Computed values

Compound & Symmetry & Case & observed & Theory & Volume [Å³/atom] \\
\hline
MoW$_2$ & I4/mmm, No. 139 & - & - & PET-OMAD-S (machine-learned potential) & 15.6 \\
ZrSiC2 & P3m1 & -4.5% biaxial strain in the (0001) plane & - & PBE & 12.8 \\
potassium telluride (K$_2$Te) & Fm-3m, No. 225 & -2% biaxial strain in the (001) plane & unstrained K2Te (Fm-3m): volume 46.50 Å³/atom (diffraction) & PET-MAD-S 1.6 (machine-learned potential) & 44.0 \\
AlBN$_2$ & P-4m2, No. 115 & - & - & LDA & 7.8 \\
CsLuS2 & R-3m & - & - & r2SCAN & 27.9 \\
hexagonal Na3Sb & P63/mmc & -1% biaxial strain in the (0001) plane & unstrained Na3Sb (P63/mmc): volume 29.48 Å³/atom (diffraction) & LDA & 26.8 \\
AlBP2 & P-4m2 & at 10 GPa & - & PBE+D3(BJ) & 14.4 \\
zinc-blende cadmium selenide & F-43m, No. 216 & - & CdSe (P63mc): volume 28.05 Å³/atom (diffraction) & PBE & 29.8 \\